NaAu₃HfTe₄ in P4̄3m; r²SCAN; unit cell dimension a 6.535 Å
TaWMo₂C₄ in P3m1, (112̄0) surface plane, 5.8 Å thick film; r2SCAN+SOC; electron work function 4.26 eV
ZrTeS2 in Pm; HSE06+D3(BJ) (remark: doubtful: it includes the strain energy of another functional's geometry); enthalpy of mixing ΔH_mix from the P21/m end members ZrS₃ and ZrTe₃ 93.08 meV atom⁻¹
GaBi₃ in Pm3̄m; r²SCAN; V/N 29.2 Å3/atom
TiSn₂TaS₈ in P2/m; r2SCAN+D3(BJ); formation energy per atom -0.94 eV per atom
KAgRuF₆ in P312, neutral fluorine self-interstitial, 27-atom supercell; r²SCAN; largest displacement magnitude among host-lattice atoms 1.064 Å
Fe₂Co in Fmmm, (001) surface plane, 5.9 Å thick film; PBEsol; electron work function 4.90 eV
Al₅PNAsSb₂ in Cm; TASK; calculated band gap E_g 0.00 eV
Ba₅Al₅Sn in P6̄m2, cadmium-for-tin substitution, substituted fraction x = 1/4; OFR2; density of states N(E) averaged over approximately E_F ± 0.4 eV 0.502 states/eV per atom
PbFCl-type yttrium fluorosulfide, (100) surface plane, 3.7 Å thick film; HSE06; surface energy γ 0.41 J m⁻²
TiCo₄Ge₆ in I4̄2m, (100) surface plane, 9.1 Å thick film; PBEsol; net magnetization 0.10 μB per atom
SrTiN₂ in P4/nmm; HSE06; unit cell dimension a 3.866 Å; unit-cell edge length c 7.699 Å; crystal density 4.720 g/cc; average nearest-neighbor distance ⟨d_NN⟩ 2.070 Å; shortest interatomic distance d_min 1.812 Å [experiment: a = 3.882, c = 7.701 Å (powder, diffraction)]
Pd₂CuAl in I4/mmm, (100) surface plane, 6.0 Å thick film; PBEsol (remark: doubtful); density of states N(E) averaged over approximately E_F ± 0.2 eV 0.294 states/eV per atom
ScZr₁₂Al₃ in P4/mmm; OFR2; density of states N(E) averaged over approximately E_F ± 0.4 eV 1.066 states/eV per atom
full-Heusler LiRhGa₂, neutral lithium on the rhodium site, vs. pure elements, 64 atoms/cell; TM (remark: doubtful: it includes the strain energy of another functional's geometry); formation energy E_f 1.30 eV
ScCoIn₅ in P4/mmm, copper-for-cobalt substitution, substituted fraction x = 1/4; r²SCAN; density of states N(E) averaged over approximately E_F ± 0.4 eV 0.410 states/eV per atom
Nb₃Te₂ in I4/mmm, neutral missing niobium atom (9-fold site), tellurium-rich, 25 atoms/cell; r2SCAN+rVV10 (remark: doubtful: it includes the strain energy of another functional's geometry); formation energy E_f 1.36 eV
Ag4Cu3 in R3m; r2SCAN+D3(BJ); density of states N(E) averaged over approximately E_F ± 0.4 eV 0.258 states/eV per atom
Y₂NbIr₃ in P6₃/mmc; r²SCAN; density of states N(E) averaged over approximately E_F ± 0.4 eV 0.631 states/eV per atom
Na₂SnCl₄ in Cmmm; PET-OMat-S (machine-learned potential); polycrystalline shear modulus in the Voigt-Reuss-Hill approximation 7.98 GPa; Young's modulus (Voigt–Reuss–Hill average) 20.28 GPa; ν (Hill average) 0.271; polycrystalline longitudinal elastic wave velocity v_l 3.142 km/s; polycrystalline shear wave velocity 1.761 km/s; Debye characteristic temperature from elastic data 191.6 K
MnIr₂Ni₆ in P1̄, (001) surface plane, 16.2 Å thick film; r²SCAN (remark: not the ground state); electron work function 4.40 eV
FeCo3Ni8 in P-31m; HSE12s; V/N 12.6 Å3/atom
Cd₂CuP₂O₈ in P1̄, (001) surface plane, 19.5 Å thick film; HISS; net magnetization 0.08 μB per atom
Co3Pt5 in P4/mmm; PBEsol+DMFT; largest screened d-shell local moment in the paramagnetic phase 1.455 μB; maximum equal-time d-shell moment 1.865 μB
rock-salt indium arsenide in Fm3̄m, niobium-for-indium substitution, substituted fraction x = 1/16; r²SCAN (remark: doubtful); substitution energy -0.33 eV
HfZrAsP in P-3m1; r²SCAN; density of states N(E) averaged over approximately E_F ± 0.4 eV 0.266 states/eV per atom
VCo₃ in Pm3̄m; LDA; density of states N(E) averaged over approximately E_F ± 0.4 eV 1.044 states/eV per atom
TaPtSe₂Te₂ in Pm; optB88-vdW (remark: doubtful: the average over energy may be far from the value at the Fermi level itself, and can even change the other way); density of states N(E) averaged over approximately E_F ± 0.2 eV 0.554 states/eV per atom
Sr₂Ag in I4/mcm, (101) surface plane, 15.8 Å thick film; HSE06 (remark: doubtful: it includes the strain energy of another functional's geometry); surface energy γ 0.40 J m⁻²
SrAg₈Ga₄ in C2/m, neutral missing silver atom (10-fold site), 26-atom supercell; HSE12s; density of states N(E) averaged over approximately E_F ± 0.4 eV 0.278 states/eV per atom
Ni₆AuZn₅ in P2/m, (001) surface plane, 12.5 Å thick film; r²SCAN (remark: doubtful: the cells may differ in a second way, such as a distortion that only some of them made, so their differences needn't come from the stated change); density of states N(E) averaged over approximately E_F ± 0.2 eV 0.438 states/eV per atom
GaSBr in Pmn2₁, 2D form, N = 3 layers; TASK; electron affinity 3.50 eV